Computed values

Sn₂SeS in P4/mmm | DFT (LDA) | atomic volume: 24 Å³ per atom
VNbC₂ in P6̄m2 | PET-OMat-S (machine-learned potential) | atomic volume: 10 Å³ per atom
TiTaSi₄ in Amm2 | PET-OMat-S (machine-learned potential) | atomic volume: 15 Å³ per atom
CuAuTe in Cmcm | DFT-PBEsol | atomic volume: 22 Å³ per atom
HfO2 in P42/nmc | CHGNet 0.3.0 (machine-learned potential) | atomic volume: 11 Å³ per atom [measured: HfO2 (P21/c): volume 11.53 Å³/atom (diffraction)]
TiO₂ in P4₂/nmc | PET-MAD-S 1.6 (machine-learned potential) | atomic volume: 10 Å³ per atom [measured: TiO2 (P42/mnm): volume 10.41 Å³/atom (diffraction)]
Cd₂TeS in P4̄m2 | PBE+D3(BJ) | atomic volume: 29 Å³ per atom
InGaS₂ in R3m | DFT (LDA) | atomic volume: 23 Å³ per atom
GaAl₃O₆ in Pm | DFT-PBEsol | atomic volume: 9 Å³ per atom
Al4AsPSb2 in P-42m | DFT-PBE | atomic volume: 26 Å³ per atom
Rb₃Au₃Sb₂ in R3̄m | r²SCAN+D3(BJ) | atomic volume: 32 Å³ per atom [measured: volume 32.49 Å³/atom (diffraction)]
In₄Al₃GaS₄Se₄ in Pm | MACE-MPA-0+D3(BJ) (machine-learned potential) | atomic volume: 26 Å³ per atom